Compound; Space group; Functional; Remark; Enthalpy of formation [eV per atom]; expt.
IrGaGe; F-43m; PBEsol; -; -0.29; -
vanadium iron oxide VFeO3; R3; WC; doubtful: it includes the strain energy of another functional's geometry; -2.05; -
BiAuOTe; Cmme; MACE-MPA-0 (machine-learned potential); -; -0.61; -
HfZr2AlC4; Pmmm; LAK; -; -0.48; -
BiSeI (bismuth selenoiodide); C2/m; r2SCAN+D4; doubtful: it includes the strain energy of another functional's geometry; -0.59; BiSeI (Pnma): formation enthalpy -103 kJ/mol (at 298 K, by electromotive force measurements)
HgSbP; P3m1; HSE06; doubtful: it includes the strain energy of another functional's geometry; 0.12; -
sodium gold strontium selenide NaAuSrSe2; P2/c; MACE-MPA-0 (machine-learned potential); -; -1.20; -
Zr3S2Se4; P-3m1; rVV10; -; -1.44; -
Zn5S4Te; I-4m2; r2SCAN+D3(BJ); -; -0.89; -
aluminum indium sulfide AlIn3S4; Pm-3m; PBEsol; -; -0.45; -
Ba6Te2S3Se; C2; LDA; doubtful: it includes the strain energy of another functional's geometry; -2.00; -
AuAgSr2AsPO8; Amm2; WC; -; -1.86; -
NbIrNiZn intermetallic; I-4m2; SevenNet-l3i5 (machine-learned potential); -; -0.35; -
CdGeIn4O8; R3m; r2SCAN; -; -1.58; -
K3BrCl2F6; C2/m; HSE06; -; -1.74; -
tantalum titanium vanadium nitride TaTiV2N4; Pmm2; HSE06; -; -1.31; -